| Compound | Symmetry | System | Method | Result | experiment |
|---|---|---|---|---|---|
| BaCaTi2O6 | Cm | - | DFT (LDA) | lattice constant a 5.544 Å; lattice constant b 5.505 Å; lattice constant c 7.723 Å; density 5.201 g/cm³; mean distance to the nearest neighbour 2.018 Å; mean distance from Ca to its 12 nearest neighbours 2.716 Å | - |
| hexagonal close-packed Mg(10-10) surface | - | 5.5 Å thick | PET-MAD-S 1.6 (machine-learned potential) | surface energy 0.69 J/m² | Mg (P63/mmc): mean surface energy 0.79 J/m² |
| orthorhombic TiV₃O₈(010) surface | Immm | 9.7 Å thick | DFT-PBEsol | work function 5.66 eV | - |
| monoclinic GeSi₂N₄(010) surface | P2₁/m | 7.4 Å thick | DFT (LDA) | ionization potential 6.00 eV | - |
| rhombohedral Mg₂Zn₂Sn₃GeO₁₂ | R3 | - | MACE-MPA-0 (machine-learned potential) | shear modulus (Hill average) 61.14 GPa; Young's modulus (Hill average) 161.6 GPa; elastic constant C11 281.4 GPa; elastic constant C12 129.0 GPa; elastic constant C13 83.48 GPa; elastic constant C33 222.7 GPa | - |
| CsCl-type NiAl | - | - | DFT-PBEsol | density of states within about 0.4 eV of the Fermi level 0.426 states/eV per atom | - |
| rhombohedral CrPI | R3m | - | rev-vdW-DF2 | formation energy 0.02 eV per atom | - |
| cubic CsPbBr3 | Pm-3m | - | HSE06@PBE | calculated band gap 2.01 eV | - |
| tetragonal MoGeSi | I4mm | - | r2SCAN+rVV10 | density of states within about 0.4 eV of the Fermi level 0.135 states/eV per atom | - |
| tetragonal HfSi₄C₅(100) surface | I-4 | 7.1 Å thick | MS2 | electron affinity 4.98 eV | - |
| tetragonal HfO₂(100) surface | P4₂/nmc | 3.6 Å thick | DFT-PBE | electron affinity 2.11 eV | HfO2 (phase not stated): electron affinity 2.7 eV |
| α-ZnP₂(001) surface | - | 13.8 Å thick | GLLB-SC | calculated smallest direct gap 2.897 eV | bulk ZnP2 (P43212): smallest direct gap 2.46 eV (at an unstated temperature) |